Computed values

DFT (LDA) predicts that NbWV2S8 (P-6m2) (no spin) (remark: doubtful) has a DOS within ~0.4 eV of EF of 0.556 states/eV per atom. DFT (LDA) predicts that GeC5Si2 (Cm, monoclinic) (under uniaxial strain of +2% in the [100] direction) has a calculated direct band gap of 1.699 eV. DFT-PBE gives hcp Cu (under an applied pressure of 6 GPa) a min. optical phonon freq. at Γ (imag. as negative) of 113.1 cm⁻¹. SevenNet-0 (machine-learned potential) gives HfSnO4 (P-4m2, tetragonal) (under an applied pressure of 5 GPa) a V/N of 11.3 Å³/atom. PET-OMat-S (machine-learned potential) predicts that D022 TaAl3 (I4/mmm) (+1% uniaxial strain along [110]) has a min. optical phonon freq. at Γ (imag. as negative) of 167.8 cm⁻¹. DFT-PBE predicts that ZrMoNi6 (Pmm2, orthorhombic) has a V/N of 12.5 Å³/atom. DFT-PBEsol gives ScInGaN3 (Imm2, orthorhombic) an εs of 12.4. DFT-PBEsol predicts that Al2PAs (R3m) (remark: doubtful: it includes the strain energy of another functional's geometry) has a total-energy difference E − E_P3m1 of -0.92 meV atom⁻¹. DFT-PBEsol predicts that CoPt2Ni (R-3m, rhombohedral) (remark: doubtful) has a DOS within ~0.2 eV of EF of 1.140 states/eV per atom, a mean Fermi velocity ⟨vF⟩ of 3.572 10⁵ m/s and a spin polarisation of the electronic states near the Fermi level of -60.10 %. DFT (LDA) predicts that L12 NbZn3 (Pm-3m, cubic) has a DOS within ~0.2 eV of EF of 0.340 states/eV per atom and a mean Fermi velocity ⟨vF⟩ of 5.554 10⁵ m/s. DFT-PBEsol gives rock-salt HfC a DOS within ~0.2 eV of EF of 0.143 states/eV per atom, a modulus of rigidity (Hill average) of 192.3 GPa, a Young's modulus (Voigt–Reuss–Hill average) of 461.1 GPa, an elastic stiffness c11 of 553.7 GPa, an elastic stiffness c12 of 106.1 GPa and an elastic stiffness c44 of 173.7 GPa. Experimentally, it has a shear modulus of 179 GPa (rock salt), a Young's modulus of 400 GPa (293 K), a C11 of 500 GPa (B1 NaCl, 298 K), a C12 of 114 GPa (B1 NaCl, 298 K) and a C44 of 180 GPa. DFT-r2SCAN gives MgMnBi (F-43m, cubic) a DOS within ~0.2 eV of EF of 0.385 states/eV per atom, a mean Fermi velocity ⟨vF⟩ of 4.310 10⁵ m/s, a spin polarisation of the electronic states near the Fermi level of -46.94 % and a largest atomic spin magnetic moment of 4.012 Bohr magnetons. DFT-r2SCAN predicts that LuBa2Cu3O6 (P4/mmm, tetragonal) (under biaxial strain of +1% in the (110) plane) has a V/N of 14.7 Å³/atom. In the lab, unstrained LuBa2Cu3O6 (P4/mmm) shows a volume of 14.55 Å³/atom (diffraction). MACE-MPA-0 (machine-learned potential) predicts that InGaNAs (R3m, rhombohedral) (under biaxial strain of -2% in the (0001) plane) has an energy difference ΔE with respect to the unstrained lattice of 7.709 meV atom⁻¹ and a half-trace of the in-plane stress tensor (compression negative) of -3.187 GPa. PET-OMAD-S (machine-learned potential) predicts that In6AlN7 (I-4m2, tetragonal) has an elastic stiffness c44 of 77.57 GPa, a νH of 0.324, an empirically predicted hardness HV of 8.344 GPa, a longitudinal wave velocity of the polycrystalline aggregate of 5.690 km/s, a shear sound speed (polycrystalline) of 2.901 km/s and a θD^el of 395.0 K. WC predicts that MgSnN2 (R-3m, rhombohedral) has a modulus of rigidity (Hill average) of 122.0 GPa, a Young's modulus (Voigt–Reuss–Hill average) of 291.2 GPa, an elastic stiffness c11 of 374.2 GPa, an elastic stiffness c12 of 83.91 GPa and an elastic stiffness c13 of 48.60 GPa.